Hf3O8Si [I-42m]; DFT-PBEsol; atomic volume 10 Å³/atom
CuLaPdZn [R3m], -2.4% biaxial strain in the (11-20) plane; DFT-PBEsol; atomic volume 19 Å³/atom
Zr2SSeTe2 [P3m1], -1% biaxial strain in the (0001) plane; DFT (LDA); atomic volume 25 Å³/atom
Al2In2N7Sc3 [R-3m], +2% biaxial strain in the (0001) plane; PET-OMat-S (machine-learned potential); atomic volume 11 Å³/atom
O8PdPtRu2 [Immm]; OFR2; atomic volume 11 Å³/atom
ordered MgS0.6Se0.2Te0.2 [Imm2]; DFT (LDA); atomic volume 25 Å³/atom
OS7Sn4 [P1]; DFT-PBEsol; atomic volume 26 Å³/atom
Ba2O3Sr [Immm]; DFT (LDA); atomic volume 19 Å³/atom
AuGa2Ti [P4/mmm]; DFT-r2SCAN; atomic volume 16 Å³/atom
GeNbPd [P63mc]; MS2; atomic volume 16 Å³/atom
CCo2MgNi [P4/mmm]; SevenNet-0 (machine-learned potential); atomic volume 11 Å³/atom
AlB2N3 [P3m1]; PET-OMAD-S (machine-learned potential); atomic volume 7 Å³/atom
AsGeTe2Ti2 [P-4m2]; HSE06+D3(BJ); atomic volume 19 Å³/atom
marcasite-type As2Ru [Pnnm], +3% uniaxial strain along [001]; PET-OMat-S+D3(BJ) (machine-learned potential); atomic volume 17 Å³/atom [experimental value: unstrained As2Ru (Pnnm): volume 16.61 Å³/atom (diffraction)]
Sr3Sc2O5S [P4/mmm]; DFT-PBEsol; atomic volume 16 Å³/atom
Y2AlAg [Fm-3m]; PET-OMAD-S (machine-learned potential); atomic volume 23 Å³/atom
CaEuMg2Sr2 [I4/mmm]; DFT-r2SCAN (remark: not the ground state); atomic volume 40 Å³/atom
ordered Na2S0.5Se0.5 [P4/mmm]; DFT-r2SCAN; atomic volume 24 Å³/atom
Ni3Ga2Al [P4/mmm]; r2SCAN-L; atomic volume 12 Å³/atom
AlAs2In2N [P3m1]; N12; atomic volume 21 Å³/atom
Ir4Ni [Immm]; MACE-MPA-0 (machine-learned potential); atomic volume 14 Å³/atom
Co2Sc3Sn [P4/mmm]; DFT-PBEsol; atomic volume 17 Å³/atom
HgMn3S2Se2 [R3m]; SevenNet-0 (machine-learned potential) (remark: not the ground state); atomic volume 25 Å³/atom
BiNbO4 [Cmc21], +2% biaxial strain in the (001) plane; DFT-PBEsol; atomic volume 14 Å³/atom [experimental value: unstrained BiNbO4 (P-1): volume 13.55 Å³/atom (diffraction)]
LiScSe2 [P-3m1]; DFT-r2SCAN; atomic volume 21 Å³/atom
Ag2CuZn [P4mm]; DFT-HSE06; atomic volume 15 Å³/atom
LuCu4In [F-43m]; PET-OMat-S (machine-learned potential); atomic volume 15 Å³/atom
MgMoSe4 [P2/c]; DFT-HSE06; atomic volume 23 Å³/atom
As2Ge2NbTi [P4mm]; SevenNet-0 (machine-learned potential); atomic volume 17 Å³/atom
Cu2GeS2Te [Imm2], at 12 GPa; PET-OMat-S (machine-learned potential); atomic volume 19 Å³/atom
Cs2F6Hf [Fm-3m]; PET-MAD-S 1.6 (machine-learned potential); atomic volume 21 Å³/atom [experimental value: Cs2F6Hf (P-3m1): volume 19.65 Å³/atom (diffraction)]
1T-TiTe2 [P-3m1]; r2SCAN+D3(BJ)-ATM; atomic volume 27 Å³/atom [experimental value: volume 26.76 Å³/atom (diffraction)]